DFT results

[rVV10] Ba2V4Te3O18 (C2/c): formation enthalpy = -2.25 eV per atom
[rev-vdW-DF2] Th3P4-type La3Se4: formation enthalpy = -2.08 eV per atom; vs measured: formation enthalpy = -1340 kJ/mol (298 K)
[G0W0@HSE06] CaNb2O6 (Pbcn), on the r2SCAN structure: calculated minimum direct band gap = 6.29 eV
[r2SCAN+U with independent particles and HSE06's gap, where absorption reaches 1 per μm] rock salt VO (Fm-3m), on the r2SCAN+U structure (remark: by direct transitions alone, 0.63 eV above the indirect gap): calculated optical gap E_opt = 3.79 eV
[r2SCAN+D3] ScAu (Pm-3m): formation enthalpy = -0.87 eV per atom; vs measured: formation enthalpy = -0.789 eV/atom
[LDA] NaCl-type RbI: polycrystalline shear modulus G = 6.27 GPa, aggregate Young's modulus = 16.5 GPa, Poisson coefficient ν in the isotropic approximation = 0.313, stiffness matrix element C11 = 37.7 GPa, stiffness matrix element C12 = 3.2 GPa, stiffness matrix element C13 = 3.2 GPa; vs measured: shear modulus = 5.03 GPa, Young's modulus = 13.04 GPa (NaCl structure, polycrystal, 298 K, Voigt-Reuss-Hill average of single-crystal constants, from single-crystal elastic constants), Poisson's ratio = 0.298 (rock salt, 300 K, Hill average of measured single-crystal constants, ultrasonic pulse), C11 = 25.6 GPa (rock-salt, single crystal, 300 K), C12 = 3.6 GPa (NaCl structure, single crystal, 4.2 K, adiabatic)
[r2SCAN+U+rVV10] FeTe2O5Br (P21/c): formation enthalpy = -1.22 eV per atom
[r2SCAN0] PdIn (Pm-3m): T_Debye = 259 K
[HSE06] A15 Mo3Ga: formation enthalpy = -0.18 eV per atom; vs measured: formation enthalpy = -66.4 kJ/mol (powder, high-temperature direct synthesis calorimetry)
[r²SCAN] perovskite KMgF3 (Pm-3m): mean atomic volume = 12.5 Å³/atom; vs measured: volume = 12.70 Å³/atom (diffraction)
[revTPSS] alpha-Ge (remark: the same as without the splitting, since it has no polar mode): NAC-corrected ω_max at Γ = 292 cm^-1; vs measured: zone-centre LO phonon = 298 cm⁻¹ (diamond, 290 K)
[PBE0] B4C (Cm): high-frequency dielectric constant ε_∞ = 6.42
[vdW-DF3-opt2] BeAl2O4 (Pnma): lattice parameter a = 9.447 Å, b = 5.501 Å, lattice parameter c = 4.444 Å; vs measured: a = 9.415 Å (X-ray diffraction, on the paper's own axes)
[HISS] chalcopyrite AgFeSe2 (I-42d), on the r2SCAN structure: calculated minimum direct band gap = 2.20 eV
[r²SCAN] chalcopyrite CuInSe2 (I-42d): formation enthalpy = -0.56 eV per atom; vs measured: formation enthalpy = -200 kJ/mol
[HSEsol] Li2MoO3(TeO3) (P21/c): calculated band-gap energy = 4.22 eV